DFT results

Formula & Symmetry & Case & Method & Remark & Maximum zone-center phonon frequency (no LO-TO splitting) [1/cm] & measured \\
\hline
BiNbO4 & I41/a & - & PBEsol & without LO-TO splitting & 769 & BiNbO4 (Pnna): highest zone-centre phonon 894 cm⁻¹ (powder, Raman scattering at room temperature) \\
SrCdSi & P6₃/mmc & - & BEEF-vdW & without LO-TO splitting & 260 & - \\
RbK₃N₄F₂ & Cm & pressure: 15 GPa & PBEsol & without LO-TO splitting & 1953 & - \\
RaCd₂Sb₂ & P3̄m1 & lattice fixed to that of RaCd₂As₂ & PBEsol & without LO-TO splitting & 180 & - \\
MgHgZn₃Se₅ & R3m & lattice fixed to that of MgHgZn₃S₅ & PBEsol & without LO-TO splitting & 384 & - \\
InGeCrF6 & P3 & on the lattice of InSnCrF6 & r2SCAN+rVV10 & doubtful; without LO-TO splitting & 567 & - \\
BiGaO₃ & Cm & - & MACE-MPA-0 (machine-learned potential) & without LO-TO splitting & 582 & - \\
ScIrGa₂ & Cmcm & -3% [010] uniaxial strain & r²SCAN & without LO-TO splitting & 247 & - \\
LaPdO₄ & P1̄ & - & PBEsol & without LO-TO splitting & 915 & - \\
tin dichloride & C2/m & +2.4% equibiaxial strain in (100), other strain components zero & LDA & without LO-TO splitting & 232 & - \\
Ni₂Co₃Pd & P6̄m2 & -1.5% biaxial strain parallel to (112̄0) & r²SCAN & without LO-TO splitting & 308 & - \\
CaCd2Zn2Te5 & R3m & +1.5% uniaxial strain along [0001], other dimensions held & PBEsol & without LO-TO splitting & 224 & - \\
LiAlI4 & I-4 & - & LDA & without LO-TO splitting & 341 & - \\
SrZnAl₂O₅ & C2 & - & SevenNet-0+D3(BJ) (machine-learned potential) & without LO-TO splitting & 884 & - \\
Sc₃TiRh₂ & P4mm & - & PBEsol & without LO-TO splitting & 273 & - \\
caesium hexachloroantimonate & R3̄ & +2.4% biaxial strain parallel to (0001) & r2SCAN+D3(BJ)-ATM & without LO-TO splitting & 323 & - \\
Pt6AuSb & Fm-3m & - & PBEsol & without LO-TO splitting & 182 & - \\
half-Heusler TaIrGe & - & - & PBEsol & without LO-TO splitting & 209 & - \\
Mg3ZnS3Te & Pm & - & SevenNet-0 (machine-learned potential) & without LO-TO splitting & 294 & - \\
Bi2S3 & P21/m & on the lattice of Bi2Se3 & PBEsol & without LO-TO splitting & 259 & - \\
Cu₂AlBSe₄ & I4̄ & - & r2SCAN+D4 & without LO-TO splitting & 546 & - \\
VCoSi & F-43m & +2.4% biaxial strain in the (001) plane, other dimensions held & r²SCAN & without LO-TO splitting & 355 & - \\
SrNiAuZn & R3m & on the lattice of SrNiCuZn & PBEsol & without LO-TO splitting & 258 & - \\
rock-salt ZnO & Fm-3m & +0.5% uniaxial strain along [001] & PET-OMat-S (machine-learned potential) & without LO-TO splitting & 219 & unstrained ZnO (P63mc): highest zone-centre phonon 551.7 cm⁻¹ (single crystal, 10 K, inelastic neutron scattering) \\